Computed values

According to HSE03, tetragonal SrMgPdGe2 (I-4m2, No. 119) has a volume of 20.9 Å³ per atom.
At the LDA level, monoclinic Li2CdGeS2Se2 (C2, No. 5) shows a volume of 21.5 Å³ per atom.
According to PET-MAD-S 1.6+D3(BJ) (machine-learned potential), monoclinic Hf2PtSe4Te2 (Cm, No. 8) has a volume of 25.5 Å³ per atom.
According to OFR2, Ti2Se (P63/mmc) (-3.6% biaxial strain in the (0001) plane) has a volume of 16.4 Å³ per atom. In the lab, unstrained Ti2Se (Pnnm) shows a volume of 16.46 Å³/atom (diffraction).
At the PBEsol level, La3AlC (Pm-3m) shows a volume of 27.0 Å³ per atom.
At the r2SCAN level, rhombohedral AgTaO3 (R-3c, No. 167) shows a volume of 12.1 Å³ per atom. Experiment gives AgTaO3 (R3c) a volume of 12.10 Å³/atom (diffraction).
At the PET-OMat-S (machine-learned potential) level, LiAl2 (Fm-3m) shows a volume of 17.6 Å³ per atom.
According to WC, trigonal ScZn2 (P-3m1, No. 164) has a volume of 16.0 Å³ per atom.
At the r²SCAN+rVV10 level, tetragonal NbRh2Al3 (P4/mmm, No. 123) (biaxially strained by +2% in the (001) plane) shows a volume of 14.6 Å³ per atom.
According to r2SCAN, monoclinic BaGeAs2O8 (C2/m, No. 12) (biaxially strained by -1% in the (001) plane) has a volume of 13.8 Å³ per atom.
At the PBEsol level, Rb4BeP2 (R-3m) shows a volume of 34.9 Å³ per atom.
At the r2SCAN level, monoclinic CaMg2Ga2N4 (Cm, No. 8) shows a volume of 12.5 Å³ per atom.
According to LDA, trigonal IrSF (P3m1, No. 156) has a volume of 14.1 Å³ per atom.
According to LDA, Cd2ZnO3 (Cc) (at 10 GPa) has a volume of 11.0 Å³ per atom.
At the PBEsol level, trigonal AgIrS2 (P-3m1, No. 164) shows a volume of 16.9 Å³ per atom.
According to r²SCAN+SOC, tetragonal W2Ge3 (I4/mmm, No. 139) has a volume of 15.1 Å³ per atom.
According to r2SCAN, rhombohedral BaSr3O3 (R3m, No. 160) has a volume of 27.7 Å³ per atom.
At the PET-MAD-S 1.6 (machine-learned potential) level, trigonal InGaAl4P6 (P3m1, No. 156) shows a volume of 21.3 Å³ per atom.
At the HSE12s level, W2PtPd3 (Pmm2) shows a volume of 14.7 Å³ per atom.
At the vdW-DF-C09 level, CaAg3B (P-6m2) shows a volume of 17.9 Å³ per atom.
According to HSE06, cubic Hf3TaO (Pm-3m, No. 221) (uniaxially strained by +4.5% along [110]) has a volume of 17.9 Å³ per atom.
According to r²SCAN+SOC, rhombohedral CsHS (R3m, No. 160) has a volume of 31.1 Å³ per atom.
According to r²SCAN+D3(BJ)-ATM, titanite-type CaAlSiO4F has a volume of 10.7 Å³ per atom. Experimentally, it has a volume of 10.75 Å³/atom (diffraction).
According to EAM (force field), tetragonal AgCuAl6 (P4/mmm, No. 123) has a volume of 16.1 Å³ per atom.